Simulation summary

hexagonal RbKNaP (P63mc) by DFT (PBEsol) -> volume 31 A^3/atom
MgCu2GeTeSe3 (Cm) by PET-OMat-S+D3(BJ) (machine-learned potential) -> volume 24 A^3/atom
Zr2TiRh (P4/mmm) by DFT (PBEsol) -> volume 18 A^3/atom
trigonal HgB2C8N8 (P-3m1), +1.5% biaxial strain in the (0001) plane by HSE06+D3 -> volume 17 A^3/atom
triclinic ZnTlAlSe2STe (P1) by PET-OMat-S (machine-learned potential) -> volume 28 A^3/atom
rhombohedral CoNiGeSi3 (R3m), +1.6% uniaxial strain along [0001] by DFT (PBEsol) -> volume 13 A^3/atom
orthorhombic Al2Ir (Pmmm) by HSE12s -> volume 14 A^3/atom
orthorhombic TaCu2 (Immm) by PET-OMAD-S (machine-learned potential) -> volume 13 A^3/atom
orthorhombic TaPd2 (Immm), -1.5% biaxial strain in the (100) plane by vdW-DF-cx -> volume 15 A^3/atom; vs lab value: unstrained TaPd2 (Immm): volume 15.36 Å³/atom (diffraction)
hexagonal PtAg (P-6m2) by hybrid DFT (HSE06) -> volume 16 A^3/atom
trigonal Ti3S2Se4 (P3m1), -1% biaxial strain in the (0001) plane by r²SCAN+D3(BJ) -> volume 21 A^3/atom
SrCu4Ag (R3m) by MACE-MPA-0 (machine-learned potential) -> volume 18 A^3/atom
tetragonal Zr4CdGa (I422), +1% uniaxial strain along [110] by hybrid DFT (HSE06) -> volume 22 A^3/atom
monoclinic Ga2ScAsS3 (Cm) by DFT (LDA) -> volume 23 A^3/atom
rhombohedral Y2SH4 (R-3m) by DFT (r2SCAN) -> volume 12 A^3/atom
K2YBiS4 (P2/m), +1.5% uniaxial strain along [100] by r²SCAN+D3(BJ) -> volume 26 A^3/atom